First-principles data

At the DFT (PBEsol) level, SrCo₂P₂ (I4/mmm) (wavelength: 633, thickness: 10) shows a lowest of the three principal plasma energies of 3.38 eV, a second-largest principal plasma energy ħω_p as a fraction of the largest of 1, a spectral reflectance at 633 nm of 49 %, a plasmonic quality factor −ε1/ε2 at 633 nm of 0.11, a CIELAB lightness of 73 and an a* of 0.00. At the phonons alone in r²SCAN, at 300 K level, CaNiCu₃Al (Amm2) shows a r2SCAN electron mean free path at 300 K of 10.2 nm. According to the learned potential PET-OMATPES, at its own relaxed structure and not DFT's, CsNi₃InS₂ (R3̄m) has an equilibrium volume predicted by a machine-learned interatomic potential of 23.82 Å^3/atom, a MLFF-predicted E_form after MLFF relaxation of -0.582 eV per atom and a ΔE_MLIP vs. competing phases (all phases MLIP-relaxed) of 101 meV per atom. According to r²SCAN+rVV10, AcOI (P4/nmm) (remark: without LO-TO splitting) has a highest Γ-point phonon frequency of 435 cm-1. At the DFT (r2SCAN) level, brucite-type Ni(OH)₂ shows a maximum local magnetic moment of 1.68 μB, a magnetization of 0.00 T and an energy by which FM order is favored over the best competing order of -2 meV per magnetic atom. When it is measured, the ordered moment is 2 μB (beta, brucite type, powder, for Ni, neutron diffraction). At the hybrid DFT (HSE06) level, CaSiN₂ (I4̄2d) shows a calculated minimum direct band gap of 5.58 eV. Measurements on CaSiN2 (orthorhombic, Pbca) find an optical gap of 4.16 eV (powder, diffuse reflection spectrum). According to r²SCAN+rVV10, Cu2ZrSI4 (I4/m) has a net spin moment of 0.00 μB per atom. At the r²SCAN+rVV10 level, KZrSe₂ (P6₃/mmc) (remark: the magnetic order is undecided) shows a net spin moment of 0.12 μB per atom.